Simulation summary

Within PET-OMAD-S (machine-learned potential), NiAl (space group R-3m) (started as CuPt type) is found to have a bulk modulus of 137 GPa. Experiment gives NiAl (Pm-3m) a bulk modulus of 158 GPa. Within AM05, B1 tantalum monocarbide is found to have a bulk modulus of 352 GPa. In the lab, it shows a bulk modulus of 330 GPa.